Simulation summary

crystal & space group & system & measured & functional & result \\
\hline
Cd1 F2 & #136 & temperature: 300 & Cd1 F2 (Fm-3m): thermal conductivity = 4.3 W/(m K) (300 K) & r2SCAN & κ$_L$ along the highest-κ direction at 300 K (r2SCAN, BTE) 3.17 W/(m K); average LTC at 300 K excluding isotope scattering, from r2SCAN Boltzmann transport calculations 2.74 W/(m K); four-phonon scattering fraction for heat-carrying modes at 300 K from the Boltzmann transport equation with r2SCAN 23.8 %; phonon MFP at 50% of cumulative κ$_L$ at 300 K from the Boltzmann transport equation with r2SCAN 5.7 nm; lattice thermal conductivity along the a axis at 300 K from the Boltzmann transport equation with r2SCAN 2.51 W/(m K); b-axis lattice thermal conductivity at 300 K from the Boltzmann transport equation with r2SCAN 2.51 W/(m K) \\
Ga4 Ge7 K4 Sn12 & #218 & temperature: 300 & - & r2SCAN & c-axis phonon thermal conductivity κ$_{ph}$ at T = 300 K (Boltzmann transport equation, r²SCAN meta-GGA) 1.14 W/(m K) \\